Computed values

Crystal	Space group	Case	Method	Remark	Computed electronic band gap [eV]	experiment
trigonal GeSi3O8	P312	P312 configuration, 38% heteroatomic pairs	PBE0@PBE	-	7.11	-
rhombohedral NaYSe2	R-3m	fixed NaYS2 cell	GGA-PBEsol	-	1.34	-
monoclinic NbPt3S6Se2	P2/m	under biaxial strain of -3% in the (100) plane, other dimensions fixed	PBE+D3(BJ)	-	0.00	-
GeO2	Ima2	-	PBE+D3	-	3.64	GeO2 (rutile, P42/mnm): band gap = 4.68 eV (10 K, optical absorption)
tetragonal Ge2Sn2Se3S	I4/mmm	at p = 1 GPa	HSEsol	doubtful: the step to a band edge, which was taken from another method's bands, may not hold here	0.00	-
BiNbSe4	-	sheet	HSEsol	-	0.00	-
tetragonal PbSrZr2O6	P4/mmm	fixed BaSrZr2O6 cell	SCAN	-	3.32	-
tetragonal MoCSi	I4mm	-	DFT-LDA	-	0.00	-
orthorhombic Zr2TiSiO8	Cmmm	-	HSE	-	3.25	-
cubic hafnium trialuminide (HfAl3)	Pm-3m	fixed HfRh3 cell	GGA-PBE	-	0.00	unstrained HfAl3 (I4/mmm): band gap = 0 eV (metallic, no gap)
rhombohedral Co3Sn2	R-3m	(0001) plane strained biaxially by +3%	r²SCAN	-	0.00	-
zinc-blende GaBi	F-43m	-	HSE	-	0.00	-
trigonal In5AlN6	P31m	-	GGA-PBEsol	-	0.25	-
tetragonal TaWC2	P4/mmm	(001) plane strained biaxially by -1.5%	GGA-PBE	-	0.00	-
In3BP4	P-43m	-	WC	-	0.43	-
tetragonal Hf3ZrO8	P-4m2	-	HSE	-	6.07	-